L12 Pt3Sc by DFT (LDA) -> theoretical energy gap 0.00 eV
AlScYN3 in P3m1, no. 156, (0001) in-plane biaxial strain of -3%, no out-of-plane cell relaxation by HSEsol -> theoretical minimum vertical band gap 2.344 eV
TiWN in R3m, no. 160 by DFT-PBEsol -> formation enthalpy -0.83 eV per atom
TiHf2C3 in P-3m1, no. 164 by DFT (LDA) -> second-order elastic constant C33 497.9 GPa, second-order elastic constant C44 207.2 GPa, isotropic Poisson ratio (VRH) 0.209, vL (polycrystal) 6.954 km/s, polycrystalline transverse sound velocity 4.216 km/s, Debye temperature from elastic constants 619.0 K
titanium diantimonide (TiSb2) in I4/mcm, no. 140, (001) plane strained biaxially by +1.5% by DFT-PBEsol -> orientationally averaged unscreened plasma frequency 1.642 eV, ħω_p,ab 1.512 eV, intraband plasma energy for polarisation parallel to the c axis 1.875 eV, product of resistivity and electron mean free path, averaged over directions 66.11 10⁻¹⁶ Ω m², in-plane ρλ product 82.88 10⁻¹⁶ Ω m², ρλ along the c-axis 47.06 10⁻¹⁶ Ω m²
AlCuIr2 in P4/mmm, no. 123 by DFT (LDA) -> bulk modulus K 272 GPa
beta-cristobalite-type germanium dioxide in I-42d, no. 122 by GLLB-SC -> me* 0.55 m_e
SnGeO4 in I41md, no. 109 by DFT-PBEsol -> bulk modulus K 200 GPa
clausthalite (lead selenide) by GFN1-xTB (tight binding) -> cell volume per atom 26.0 Å³ per atom; vs lab value: volume 28.67 Å³/atom (298 K, diffraction)
hexagonal close-packed zinc by DFT-PBEsol -> average DOS within approximately ±0.2 eV of the Fermi level 0.186 states/eV per atom, orientationally averaged unscreened plasma frequency 9.055 eV, ħω_p,ab 8.506 eV, intraband plasma energy for polarisation parallel to the c axis 10.06 eV, product of resistivity and electron mean free path, averaged over directions 9.537 10⁻¹⁶ Ω m², in-plane ρλ product 10.32 10⁻¹⁶ Ω m²; vs lab value: plasma energy 10 eV, plasma energy 10.01 eV
Si2GeSn in P-4m2, -1.5% biaxial strain in the (001) plane by DFT-PBEsol -> second-order elastic constant C44 55.90 GPa, E_strained − E_unstrained 4.266 meV/atom, mean in-plane normal stress in the tension-positive convention -1.971 GPa, isotropic Poisson ratio (VRH) 0.246, vL (polycrystal) 5.615 km/s, polycrystalline transverse sound velocity 3.257 km/s
hR3-calcium disilicide, uniaxial strain ∥ [11-20]: +2.4% by PET-OMat-S (machine-learned potential) -> cell volume per atom 22.9 Å³ per atom; vs lab value: unstrained CaSi2 (P-3m1): volume 22.25 Å³/atom (diffraction)
Cu3Pt in P-6m2, no. 187 by DFT-PBE -> cell volume per atom 13.1 Å³ per atom
lithium cyanamide (Li2CN2) in I4/mmm, no. 139, uniaxial strain ∥ [001]: +1% by DFT-r2SCAN -> me* 0.71 m_e
B2 RhAl in Pm-3m by DFT-PBEsol -> ρ 8.209 g/cm^3, mean distance to the closest neighbouring atom 2.575 Å, lattice constant a 2.973 Å, average of the 8 shortest interatomic distances from the Rh site 2.575 Å; vs lab value: density 8.1 g/cm³ (X-ray), a = 2.99 Å (CsCl type)
InAl3P4 in P-43m by WC -> theoretical energy gap 1.63 eV
VWC2 in Pmm2, no. 25 by DFT-r2SCAN (remark: without LO-TO splitting) -> top zone-centre optical mode 649 1/cm
zinc-blende ZnS by DFT-PBE (remark: without LO-TO splitting) -> top zone-centre optical mode 264 1/cm; vs lab value: highest zone-centre phonon 277 cm⁻¹ (Raman scattering at room temperature)
LiLu in Pm-3m, no. 221 by DFT-r2SCAN -> second-order elastic constant C44 29.59 GPa, orientationally averaged unscreened plasma frequency 4.064 eV, product of resistivity and electron mean free path, averaged over directions 13.37 10⁻¹⁶ Ω m², isotropic Poisson ratio (VRH) 0.235, vL (polycrystal) 3.177 km/s, polycrystalline transverse sound velocity 1.870 km/s
hcp magnesium in P63/mmc, no. 194 by DFT-PBEsol -> average Fermi velocity 10.38 10⁵ m/s, orientationally averaged unscreened plasma frequency 7.748 eV, ħω_p,ab 7.513 eV, intraband plasma energy for polarisation parallel to the c axis 8.198 eV, product of resistivity and electron mean free path, averaged over directions 9.503 10⁻¹⁶ Ω m², in-plane ρλ product 9.891 10⁻¹⁶ Ω m²
wurtzite silver bromide by HSE06@PBE -> theoretical energy gap 2.32 eV; vs lab value: AgBr (phase not stated): band gap 2.71 eV (4.2 K, indirect, optical absorption)
MgLi in P4/mmm, no. 123, periodic 1/1 multilayer by DFT-r2SCAN -> cell volume per atom 20.2 Å³ per atom
NbNaS2 in P63/mmc, no. 194, -1.5% strain along [0001], no Poisson relaxation by DFT-PBEsol -> theoretical energy gap 0.60 eV
NaCl-type scandium monosulfide by DFT-r2SCAN (remark: without LO-TO splitting) -> top zone-centre optical mode 316 1/cm
Al2RuCo in P4/mmm, no. 123, periodic 1/1 multilayer by DFT-PBEsol -> bulk modulus K 203 GPa
cubic vanadium carbide by DFT (LDA) -> cell volume per atom 8.5 Å³ per atom; vs lab value: volume 9.14 Å³/atom (diffraction)
GeSi3 in P3m1, no. 156, (0001) plane strained biaxially by +0.8% by DFT-HSE06 -> theoretical energy gap 1.16 eV
MgZnO2 in P3m1, +1.5% biaxial strain in the (0001) plane, other dimensions held by rigid-ion Morse (force field) -> E_strained − E_unstrained 5.057 meV/atom, mean in-plane normal stress in the tension-positive convention 4.402 GPa
Al2PSb in P-4m2, no. 115, +2% strain along [100], no Poisson relaxation by DFT-PBEsol -> theoretical minimum vertical band gap 0.449 eV
AlMoNbTi in F-43m, no. 216 by revPBE -> average Fermi velocity 2.274 10⁵ m/s
BeMgSe2 in P3m1, no. 156 by PET-MAD-S 1.6+D3(BJ) (machine-learned potential) -> cell volume per atom 21.2 Å³ per atom
indium (In) in I4/mmm, no. 139, uniaxial strain ∥ [100]: +3% by AM05 (remark: doubtful) -> E_strained − E_unstrained -0.722 meV/atom